Calculated properties

compound & space group & case & method & average volume per atom [A^3/atom] & experiment \\
\hline
AsI₅Rb₂ & No. 107 & - & MACE-MPA-0 (machine-learned potential) & 49.1 & - \\
GaIn3As4 & P2/m & - & r2SCAN & 22.3 & - \\
BeCd₃S₂Te₂ & No. 160 & - & HSEsol & 26.1 & - \\
GaAl4N5 & I-4 & - & r2SCAN & 10.6 & - \\
MoO₅Si & No. 15 & - & SevenNet-0 (machine-learned potential) & 13.2 & - \\
AuTa & No. 67 & at 5 GPa & PBEsol & 16.8 & - \\
C₄Nb₃Ta & No. 139 & - & PET-OMat-S (machine-learned potential) & 11.4 & - \\
OSn & No. 225 & - & LDA & 15.7 & OSn (P4/nmm): volume = 17.46 Å³/atom (diffraction) \\
Co₂MoW₅ & No. 115 & - & SevenNet-0 (machine-learned potential) & 14.9 & - \\
ThSi2-type YSi2 & I41/amd & - & rMS-RPBEl & 19.3 & YSi2 (P6/mmm): volume = 17.71 Å³/atom (diffraction) \\
Cd₃Se₄Zn & No. 121 & - & Stillinger-Weber (force field) & 26.4 & - \\
Al₅As₄P & No. 119 & - & PET-OMAD-S+D3(BJ) (machine-learned potential) & 21.8 & - \\
MnOsSi₄ & No. 123 & - & r2SCAN & 13.7 & - \\
WN2 & P-6m2 & +1.2% biaxial strain in the (10-10) plane & PBEsol & 9.6 & unstrained WN2 (R-3m): volume = 13.18 Å³/atom (diffraction) \\
C₂Zr₃ & No. 164 & - & vdW-DF2 & 16.5 & - \\
LaFeGe3 & I4mm & -1.5% biaxial strain in the (001) plane & r2SCAN & 18.4 & unstrained LaFeGe3 (I4mm): volume = 19.01 Å³/atom (295 K, diffraction) \\
HfNi₂Zr₃ & No. 99 & - & mBEEF & 18.0 & - \\
AgBi₂RbS₄ & No. 5 & - & HSE06 & 31.8 & - \\
MgRhRuSi & No. 216 & - & AM05 & 13.0 & - \\
Mo₃Ru₄W & No. 187 & - & HSE06 & 14.3 & - \\
AlGaMgSe₃Te & No. 1 & - & HSE06 & 27.4 & - \\
CdPbSe₄Sn₂ & No. 10 & - & LAK & 28.8 & - \\
Al₂Ga₂InSb₅ & No. 119 & - & MS-B86bl & 30.9 & - \\
cubic BaO₃Zr & No. 221 & +1% uniaxial strain along [001] & optB88-vdW & 15.2 & unstrained BaO3Zr (Pm-3m): volume = 14.73 Å³/atom (diffraction) \\
BaMgAu2In2 & P-3m1 & - & r2SCAN+SOC & 25.8 & - \\
magnesite (MgCO3) & R-3c & -1.5% uniaxial strain along [1-100] & PBEsol & 9.2 & unstrained MgCO3 (R-3c): volume = 9.32 Å³/atom (diffraction) \\
AsLiSr & No. 129 & - & PET-MAD-S 1.6 (machine-learned potential) & 23.5 & AsLiSr (Pnma): volume = 23.13 Å³/atom (295 K, diffraction) \\
Ga₄MgO₇ & No. 15 & at 3 GPa & MACE-MPA-0+D3(BJ) (machine-learned potential) & 12.1 & - \\
AlCaNbO₆Sr & No. 216 & - & HSE06 & 11.5 & - \\
AuInLaPd & No. 160 & - & r2SCAN & 23.2 & - \\
AlGaP₂ & No. 160 & +1.5% biaxial strain in the (0001) plane & r2SCAN & 20.8 & - \\
PbS₃SeZn₂ & No. 8 & - & PBEsol & 23.0 & - \\